DFT results

Experiment gives BiTe (P-3m1) a volume of 33.94 Å³/atom (diffraction). r²SCAN+rVV10 gives BiTe (space group P-3m1) a V/N of 34.9 A^3/atom.

r²SCAN gives Ni$_{8}$Si (space group I4/mmm) a compression modulus of 224 GPa.